Calculated properties

rubidium dichloroiodate (R-3m, No. 166)
functional: r2SCAN meta-GGA
magnetization M: 0.00 μB per atom

IrCsF6 (R-3, No. 148)
functional: r2SCAN meta-GGA
magnetization M: 0.00 μB per atom

Heusler GaCo2Sc
functional: r2SCAN meta-GGA
volume: 12.9 Å³/atom

CuLaS2 (Pnma, No. 62)
functional: DFT (PBE)
heat of formation: -1.42 eV/atom

UEu2LaN4 (Fmm2, No. 42)
functional: r2SCAN meta-GGA
bulk modulus B_0: 121 GPa

LuCuZn3Te5 (P3m1)
functional: r2SCAN meta-GGA
volume: 28.1 Å³/atom

cesium manganese triiodide (P6_3/mmc, No. 194)
functional: DFT (PBE)
volume: 42.3 Å³/atom
observed: volume = 40.42 Å³/atom (diffraction)

LuPdGe (Pnma)
functional: r2SCAN meta-GGA
heat of formation: -0.98 eV/atom

CrIBr2 (C2/m)
functional: r²SCAN+rVV10
volume: 29.1 Å³/atom

YPd2Cu3 (Imm2)
functional: r2SCAN meta-GGA
magnetization M: 0.00 μB per atom

ScMnCo3Ni (R3m)
functional: r2SCAN meta-GGA
magnetization M: 1.45 μB per atom

VCrCoO7 (P1, No. 1)
functional: r2SCAN meta-GGA
density: 3.80 g/cm^3
energy above the convex hull of competing phases: 24 meV per atom
cohesive energy (E_coh): 5.11 eV/atom

Bi6PdMn6 (P-62m, No. 189)
functional: r2SCAN meta-GGA
density: 9.21 g/cm^3
energy above the convex hull of competing phases: 74 meV per atom
cohesive energy (E_coh): 2.90 eV/atom
D(E_F): 0.40 per eV per atom

lithium beryllium silicate (I-4, No. 82)
functional: r2SCAN meta-GGA
bulk modulus B_0: 118 GPa

rubidium fluoride (Amm2, No. 38)
functional: r²SCAN+rVV10
calculated E_gap: 6.50 eV
observed: RbF (phase not stated): band gap = 10.3 eV (single crystal, direct)

Pb2Cs2S3 (I2_13, No. 199)
functional: r²SCAN+rVV10
volume: 40.8 Å³/atom

FeCoCs2Se4 (C2, No. 5)
functional: r²SCAN+rVV10
density: 4.70 g/cm^3
cohesive energy (E_coh): 3.65 eV/atom

OsMgLaSrO6 (R3, No. 146)
functional: r2SCAN meta-GGA
maximum local magnetic moment: 1.33 Bohr magnetons
magnetization: 0.00 T
energy of the lowest non-ferromagnetic order relative to the ferromagnetic state: -40 meV per magnetic atom

GdCuZnP2 (P3m1)
functional: r2SCAN meta-GGA
remark: the magnetic order is undecided
maximum local magnetic moment: 6.99 Bohr magnetons
magnetization: 0.91 T
absolute DOS spin polarization at E_F: 100 %
energy of the lowest non-ferromagnetic order relative to the ferromagnetic state: 0.0 meV per magnetic atom

CoFe (Fd-3m, No. 227)
functional: r2SCAN meta-GGA
maximum local magnetic moment: 2.86 Bohr magnetons
magnetization: 2.40 T
absolute DOS spin polarization at E_F: 59 %
energy of the lowest non-ferromagnetic order relative to the ferromagnetic state: 269 meV per magnetic atom
observed: CoFe (Pm-3m): ordered moment = 2.8 μB (for Fe, ordered alloy, approximate, neutron diffraction and magnetization); CoFe (phase not stated): saturation magnetisation = 2.4 T (Permendur, nominal 50% Co 50% Fe)

lead(II) iodate (C2/c, No. 15)
functional: DFT (PBE)
volume: 18.5 Å³/atom

Cd2NaCsS3 (R3m, No. 160)
functional: HSE06 hybrid DFT
volume: 27.6 Å³/atom

GaPO4 (C2)
functional: DFT (PBE)
magnetization M: 0.00 μB per atom

Hg2GeTe4 (I-4, No. 82)
functional: r²SCAN+rVV10
calculated E_gap: 0.43 eV
observed: band gap = 0.4 eV (polycrystal, Goldsmid-Sharp estimate from the measured Seebeck maximum)

PdCuBa2O4 (P2_1/m, No. 11)
functional: r2SCAN meta-GGA
maximum local magnetic moment: 0.48 Bohr magnetons
magnetization: 0.00 T
energy of the lowest non-ferromagnetic order relative to the ferromagnetic state: -74 meV per magnetic atom

InAuDy (P-62m, No. 189)
functional: DFT (PBE)
bulk modulus B_0: 85 GPa

alpha-sodium trioxovanadate(V)
functional: r2SCAN meta-GGA
density: 2.92 g/cm^3
energy above the convex hull of competing phases: -63 meV per atom
cohesive energy (E_coh): 5.36 eV/atom
observed: density = 2.91 g/cm³ (α, monoclinic, single crystal, directly measured)

full-Heusler AuBa2Sb
functional: r2SCAN meta-GGA
density: 6.97 g/cm^3
cohesive energy (E_coh): 3.63 eV/atom

Fe4La3BaO12 (R32, No. 155)
functional: r²SCAN+U
magnetization M: 0.00 μB per atom

ThCr2Si2-type Rh2SrAs2
functional: r2SCAN meta-GGA
bulk modulus B_0: 85 GPa

HfZrO4 (P-4m2)
functional: DD-r²SCANH with spin-orbit coupling
calculated E_gap: 6.70 eV

Ca2H13B3 (C2, No. 5)
functional: HSE06 hybrid DFT
calculated lowest direct bandgap: 5.68 eV